{"compound": "cubic Pt", "space_group": "Fm-3m", "method": "LDA", "density of states within about 0.4 eV of the Fermi level [states/eV per atom]": 1.497, "Drude plasma energy (mean over directions) [eV]": 8.853, "resistivity times mean free path, ρλ (mean over directions) [10⁻¹⁶ Ω m²]": 3.447, "lab value": "plasma energy = 5.15 eV (Drude fit by eye to infrared optical constants)"}
{"compound": "monoclinic Co2AuZn", "space_group": "C2/m", "method": "LDA", "lattice constant a [Å]": 8.576, "lattice constant b [Å]": 2.662, "lattice constant c [Å]": 4.443, "density [g/cm³]": 12.69, "mean distance to the nearest neighbour [Å]": 2.503, "β of the conventional cell [°]": 101.2}
{"compound": "orthorhombic MnFeCoNi", "space_group": "Pmmn", "system": "1/1 SL", "method": "PET-OMat-S (machine-learned potential)", "bulk modulus [GPa]": 153}
{"compound": "BiSbSe2Te", "system": "2D sheet, two monolayers in the same orientation, selenium above selenium", "method": "HSEsol", "remark": "doubtful", "electron affinity [eV]": 4.7}
{"compound": "zinc-blende GaP", "method": "MACE-MPA-0+D3(BJ) (machine-learned potential)", "Vickers hardness (empirical estimate) [GPa]": 5.955, "longitudinal speed of sound in a polycrystal [km/s]": 5.724, "transverse speed of sound in a polycrystal [km/s]": 3.088, "elastic Debye temperature [K]": 376.7, "lab value": "Knoop hardness = 964 kgf/mm² (zincblende), longitudinal speed of sound = 6.32 km/s (298 K), transverse speed of sound = 3.75 km/s, Debye temperature = 446 K (sphalerite)"}
{"compound": "monoclinic Zn4TeSeS2", "space_group": "Cm", "system": "1/1 SL", "method": "r2SCAN", "density [g/cm³]": 4.915, "mean distance to the nearest neighbour [Å]": 2.394, "lattice constant a [Å]": 14.78, "lattice constant b [Å]": 3.993, "lattice constant c [Å]": 6.885, "β of the conventional cell [°]": 117.7}
{"compound": "trigonal HfZrSO", "space_group": "P3m1", "system": "1/1 SL", "method": "optB88-vdW", "formation energy [eV/atom]": -2.1}
{"compound": "GaSe", "system": "2D sheet", "method": "PBEsol", "calculated smallest direct gap [eV]": 2.105}
{"compound": "PtNiSe2", "system": "sheet, two layers, turned 180°, Se over Pt", "method": "LDA", "remark": "doubtful", "work function [eV]": 5.3}
{"compound": "NbSSe", "space_group": "Cm", "method": "PBE+D3(BJ)", "density [g/cm³]": 5.707, "mean distance to the nearest neighbour [Å]": 2.498, "lattice constant a [Å]": 12.24, "lattice constant b [Å]": 3.366, "lattice constant c [Å]": 5.839, "β of the conventional cell [°]": 99.31}
{"compound": "monoclinic Zr2TaNbN4", "space_group": "Cm", "system": "1/1 SL", "method": "TPSS", "density of states within about 0.4 eV of the Fermi level [states/eV per atom]": 0.347}
{"compound": "orthorhombic AsSI", "space_group": "Pnma", "method": "PBE0@PBE", "calculated band gap [eV]": 2.8}
{"compound": "trigonal Zr2CN", "space_group": "P-3m1", "system": "1/1 SL", "method": "WC", "density of states within about 0.4 eV of the Fermi level [states/eV per atom]": 0.337}
{"compound": "orthorhombic BaPbTi2O6", "space_group": "Pmc21", "system": "2/2 SL", "method": "HSE03", "calculated band gap [eV]": 3.1}
{"compound": "orthorhombic FeCoNi2B4", "space_group": "Pmm2", "system": "1/1 SL", "method": "SevenNet-l3i5 (machine-learned potential)", "shear modulus (Hill average) [GPa]": 84.25, "Young's modulus (Hill average) [GPa]": 228.6}
{"compound": "half-Heusler TiNiGe", "method": "PBE", "volume [Å³/atom]": 15}
{"compound": "tetragonal SiGe", "space_group": "I-4m2", "system": "3/3 SL", "method": "LDA", "volume [Å³/atom]": 21}
{"compound": "rhombohedral PbSnSSe", "space_group": "R3m", "method": "HSE03", "remark": "doubtful: the step to a band edge, which was taken from another method's bands, may not hold here", "calculated band gap [eV]": 0.0}
{"compound": "hexagonal NbWAlC", "space_group": "P63mc", "method": "r2SCAN", "volume [Å³/atom]": 14}
{"compound": "tetragonal CoNiCu2", "space_group": "P4mm", "method": "PET-OMat-S (machine-learned potential)", "formation energy [eV/atom]": 0.0}
{"compound": "ZnMnS2", "space_group": "P3m1", "method": "LDA", "largest spin moment on one atom [μB]": 4.761}
{"compound": "tetragonal WO3", "space_group": "P4/nmm", "method": "PBEsol", "lattice constant a [Å]": 5.332, "lattice constant c [Å]": 3.924, "density [g/cm³]": 6.903, "mean distance to the nearest neighbour [Å]": 1.834, "mean distance from W to its 6 nearest neighbours [Å]": 1.921, "lab value": "a = 5.25, c = 3.915 Å (α (tetragonal), phase stable 720 to 900 C); WO3 (P21/c): density = 7.16 g/cm³ (specific gravity)"}
{"compound": "orthorhombic TaNbN2", "space_group": "Pmma", "method": "WC", "density of states within about 0.4 eV of the Fermi level [states/eV per atom]": 0.189}
{"compound": "monoclinic TiTaWVC2", "space_group": "Pm", "system": "1/1 SL", "method": "r2SCAN", "formation energy [eV/atom]": -0.6}